DFT results

tetragonal BaMnSn (space group P4/nmm) by r²SCAN+rVV10 -> ρ_calc 5.63 g/cm³, energy of cohesion 3.60 eV atom⁻¹, density of states at the Fermi energy 0.085 per eV per atom
tetragonal CuGeHf (space group I4/mmm) by DFT-r2SCAN -> ΔHf -0.55 eV atom⁻¹
LuOBr (space group P4/nmm) by vdW-DF3-opt2 -> average volume per atom 19.5 Å³/atom; vs observed: volume = 19.73 Å³/atom (293 K, diffraction)
trigonal I2Lu2Pb (space group P-3m1) by optB86b-vdW -> ΔHf -0.90 eV atom⁻¹